Simulation summary

Co3 Si1 in No. 194, uniaxial [0001] strain of +3% | r2SCAN | mean transverse normal strain: -0.627 %
In4GaAlAs6 in Cm, -0.8% biaxial strain in the (001) plane | PET-MAD-S 1.6+D3(BJ) (machine-learned potential) | strain energy per atom: 1.235 meV per atom | half-trace of the in-plane stress tensor (compression negative): -0.969 GPa
Co3 La1 Pu4 in No. 140 | BEEF-vdW (remark: doubtful) | density of states within about 0.4 eV of the Fermi energy: 2.815 states/eV per atom | spin polarization near EF: 75.50 % | largest single-site spin moment (m_max): 5.451 μB
SrCuSeF in P4/nmm | r2SCAN | unit-cell parameter a: 4.054 Å | c lattice constant: 8.849 Å | density ρ: 5.689 g/cc | mean NN distance: 2.497 Å | minimum distance from Cu to its nearest neighbors: 2.514 Å | longest Cu bond length in the first coordination shell: 2.514 Å; vs observed: a = 4.063, c = 8.842 Å (diffraction)
Cr1 Mn1 Se4 in No. 12 | r2SCAN+rVV10 | volume per atom: 20.6 Å^3/atom
As1 Ru1 Se1 in No. 4 | PET-OMAD-S (machine-learned potential) | heat of formation: -0.46 eV per atom
Ag2 Ge1 S3 in No. 8 | SOGGA (remark: doubtful: it includes the strain energy of another functional's geometry) | heat of formation: -0.09 eV per atom; vs observed: Ag2 Ge1 S3 (Cmc21): formation enthalpy -198 kJ/mol (298 K, EMF)
Ga4 Ge1 O4 in No. 36, with the lattice vectors of Al4GeO4 | PBEsol | calculated minimum direct band gap: 2.058 eV
ordered In0.25Al0.75Se in No. 186 | rev-vdW-DF2 | strong-absorption onset (α = 10 μm⁻¹): 2.637 eV | reflectance (589 nm): 28.16 % | refractive index at 589 nm: 3.258 | Im(ñ) at 589 nm: 0.092 | refractive index at 193 nm: 1.648 | Im(ñ) at 193 nm: 2.236
Au1 Mg1 Zr1 in No. 129 | rev-vdW-DF2 | volume per atom: 20.3 Å^3/atom
In2SnI6 in R3 | r2SCAN+D3(BJ) | direction-averaged hole mass mh (harmonic mean): 1.165 m0
Ca3 O8 V2 in No. 12, uniaxial [010] strain of -1.5% | HLE16 (remark: doubtful) | electron effective mass: 3.24 m0